Li2BaBiP (I4mm) | DFT-PBEsol | second-order elastic constant C33 55.89 GPa | second-order elastic constant C44 32.23 GPa | Poisson's ratio (Hill) 0.190 | longitudinal sound velocity v_l (polycrystalline) 3.693 km/s | v_t (polycrystal) 2.285 km/s | θ_D from the mean sound velocity 261.3 K
ZrV2N3 (R32) | DFT-PBEsol | second-order elastic constant C33 660.1 GPa | second-order elastic constant C44 145.3 GPa | Poisson's ratio (Hill) 0.268 | longitudinal sound velocity v_l (polycrystalline) 8.787 km/s | v_t (polycrystal) 4.945 km/s | θ_D from the mean sound velocity 774.2 K
BeCdGeO4 (No. 82) | DFT-PBEsol | second-order elastic constant C33 103.1 GPa | second-order elastic constant C44 54.32 GPa | Poisson's ratio (Hill) 0.307 | longitudinal sound velocity v_l (polycrystalline) 5.660 km/s | v_t (polycrystal) 2.989 km/s | θ_D from the mean sound velocity 434.7 K
CaZnGa3 (No. 119) | hybrid DFT (HSE06) | second-order elastic constant C33 139.6 GPa | second-order elastic constant C44 45.04 GPa | Poisson's ratio (Hill) 0.212 | longitudinal sound velocity v_l (polycrystalline) 4.651 km/s | v_t (polycrystal) 2.811 km/s | θ_D from the mean sound velocity 343.3 K
Sc4Zr2Bi2ON (No. 139) | DFT (r2SCAN) | second-order elastic constant C33 146.6 GPa | second-order elastic constant C44 7.67 GPa | Poisson's ratio (Hill) 0.382
Ta2NbSb (No. 131) | DFT-PBEsol | second-order elastic constant C33 354.9 GPa | second-order elastic constant C44 73.03 GPa | Poisson's ratio (Hill) 0.300 | longitudinal sound velocity v_l (polycrystalline) 4.895 km/s | v_t (polycrystal) 2.618 km/s | θ_D from the mean sound velocity 332.4 K
WC-type WN | DFT-PBEsol | second-order elastic constant C33 741.3 GPa | second-order elastic constant C44 122.1 GPa | Poisson's ratio (Hill) 0.315 | longitudinal sound velocity v_l (polycrystalline) 6.256 km/s | v_t (polycrystal) 3.254 km/s | θ_D from the mean sound velocity 501.5 K
RbKLiRhH6 (No. 156) | DFT-PBEsol | second-order elastic constant C33 63.07 GPa | second-order elastic constant C44 4.98 GPa | Poisson's ratio (Hill) 0.242 | longitudinal sound velocity v_l (polycrystalline) 3.364 km/s | v_t (polycrystal) 1.963 km/s | θ_D from the mean sound velocity 267.3 K
Sr2ScO3H (No. 107) | DFT-PBEsol | second-order elastic constant C33 167.9 GPa | second-order elastic constant C44 43.20 GPa | Poisson's ratio (Hill) 0.267 | longitudinal sound velocity v_l (polycrystalline) 6.248 km/s | v_t (polycrystal) 3.521 km/s | θ_D from the mean sound velocity 476.1 K
Mg2GeO4 (No. 164) | DFT-PBEsol | second-order elastic constant C33 325.9 GPa | second-order elastic constant C44 63.72 GPa | highest Gamma-point phonon wavenumber of the calculated cell 775.1 cm^-1 | Poisson's ratio (Hill) 0.266 | longitudinal sound velocity v_l (polycrystalline) 7.081 km/s | v_t (polycrystal) 3.997 km/s [observed: Mg2GeO4 (Pnma): longitudinal speed of sound = 7.4 km/s (polycrystal, 98.3% dense, 293 K, ultrasonic); Mg2GeO4 (olivine structure, Pnma): transverse speed of sound = 4.16 km/s (polycrystal, bulk density 4.038 g/cm3)]
BaRu2AsP (No. 107) | DFT-PBEsol | second-order elastic constant C33 95.90 GPa | second-order elastic constant C44 38.28 GPa | isotropically averaged Drude plasma energy 3.185 eV | intraband plasma frequency ω_p (E ∥ ab) 3.394 eV | free-carrier plasma energy in the c direction 2.719 eV | directionally averaged resistivity–mean free path product 24.25 10⁻¹⁶ Ω m²
Ra4AsP3H4 (R3m) | DFT-PBEsol | second-order elastic constant C33 38.20 GPa | second-order elastic constant C44 22.29 GPa | highest Gamma-point phonon wavenumber of the calculated cell 2111 cm^-1 | enthalpy of mixing ΔH_mix from the R3m end members RaAsH and RaPH 1.936 meV per atom | Poisson's ratio (Hill) 0.279 | longitudinal sound velocity v_l (polycrystalline) 3.068 km/s